DFT results

| formula | space group | functional | remark | result | expt. |
|---|---|---|---|---|---|
| CaMg5P4 | P-3m1 | PET-OMAD-S (machine-learned potential) | - | volume per atom 20.2 Å3/atom | - |
| orthorhombic NiPdCu8In2 | Immm, #71 | hybrid DFT (HSE06) | - | density of electronic states g(E) within roughly 0.4 eV on either side of the Fermi level 0.284 states/eV per atom | - |
| trigonal Sn2In2STe4 | P-3m1, #164 | DFT (LDA) | doubtful: it includes the strain energy of another functional's geometry | heat of formation -0.28 eV per atom | - |
| La6As2PSb3 | C2/m | DFT (r2SCAN) | without LO-TO splitting | highest Γ-point phonon frequency 201 cm⁻¹ | - |
| cubic NaAu3ZrSe4 | P-43m, #215 | DFT-PBEsol | - | heat of formation -0.58 eV per atom | - |
| Sn2Se3S | C2 | DFT (r2SCAN) | - | m_e* 0.29 m₀ | - |
| cubic TiPdGe | F-43m, #216 | PET-OMat-S (machine-learned potential) | - | volume per atom 17.6 Å3/atom | TiPdGe (P-62m): volume = 15.52 Å³/atom (293 K, diffraction) |
| cubic LiYPdSn | F-43m, #216 | DFT-PBEsol | - | reciprocal of the direction-averaged inverse hole effective mass 0.259 m₀; G_VRH 52.43 GPa; Young's modulus E in the Hill approximation 132.3 GPa; c11 138.6 GPa; c12 69.47 GPa | - |